crystal & space group & system & functional & result & observed \\
\hline
YAlO3 & Pnma, orthorhombic & - & r2SCAN+D3 & optical dielectric constant 3.85 & electronic permittivity = 3.625 (orthorhombic distorted perovskite (Pbnm), single crystal, along b, 300 K, spectroscopic ellipsometry) \\
B2 LuIr & Pm-3m & - & DFT-r2SCAN & unit-cell parameter a 3.341 Å & a = 3.33 Å (CsCl type) \\
rock-salt KBr & - & - & r2SCAN-L & TO phonon frequency at Γ 117 cm^-1 & zone-centre TO phonon = 113 cm⁻¹ (infrared reflectivity oscillator fit) \\
carlinite (Tl2S) & - & geometry optimized at the r²SCAN+rVV10 level & PBE0 & computed band gap 1.92 eV & band gap = 1.12 eV (anti-CdI2-type superstructure, optical absorption) \\